face-centered cubic Pd: theory against experiment

Plasma energy
- calculated, r2SCAN-L: 6.961 eV
- calculated, LDA: 7.51 eV
- calculated, PBE: 7.037 eV
- calculated, vdW-DF-cx: 7.322 eV
- calculated, r2SCAN: 7.285 eV
- calculated, RPBE: 7.027 eV
- calculated, optB86b-vdW: 7.253 eV
- calculated, SG4: 7.456 eV
- calculated, r2SCAN, from the optical spectrum: 7.42 eV
- calculated, BLYP: 6.516 eV
- calculated, PBEsol: 7.463 eV
- calculated, AM05: 7.455 eV
- calculated, rVV10: 6.828 eV
- calculated, LAK: 6.546 eV
- experiment: 6.5 eV (crystalline, Drude range up to 0.16 eV, damping 0.16 eV, optical)
- experiment: 5.46 eV (Drude fit by eye to infrared optical constants)

Young's modulus
- calculated, LDA: 158.2 GPa
- calculated, revTPSS: 151.6 GPa
- calculated, LAK: 73.41 GPa
- calculated, OFR2: 138 GPa
- calculated, AM05: 152.9 GPa
- calculated, GFN1-xTB (tight binding): 24.93 GPa
- calculated, RPBE: 106.8 GPa
- calculated, SCAN: 119.7 GPa
- calculated, PET-OMAD-S (machine-learned potential): 92.18 GPa
- calculated, PBE+rVV10L: 131.6 GPa
- calculated, r2SCAN: 116.7 GPa
- calculated, PBEsol: 146.8 GPa
- calculated, PBE: 119.9 GPa
- calculated, vdW-DF3-opt2: 132 GPa
- experiment: 117 GPa (fcc)
- experiment: 121 GPa (fcc, 293 K, dynamic)
- experiment: 123 GPa (polycrystal, 293 K)
- experiment: 124 GPa (fcc)

Shear modulus
- calculated, LDA: 57.05 GPa
- calculated, r2SCAN: 41.78 GPa
- calculated, vdW-DF3-opt2: 47.8 GPa
- calculated, PW91: 41.17 GPa
- calculated, BEEF-vdW: 46.7 GPa
- calculated, revPBE+D3: 56.4 GPa
- calculated, OFR2: 50 GPa
- calculated, r2SCAN+rVV10: 45.67 GPa
- calculated, PBE: 43.39 GPa
- calculated, vdW-DF-cx: 50.69 GPa
- calculated, r2SCAN+D4: 60.1 GPa
- calculated, r2SCAN+D3: 62.9 GPa
- calculated, MS2: 42.28 GPa
- calculated, TPSS: 51.06 GPa
- experiment: 46 GPa
- experiment: 43 GPa (polycrystal, coarse-grained, fully dense)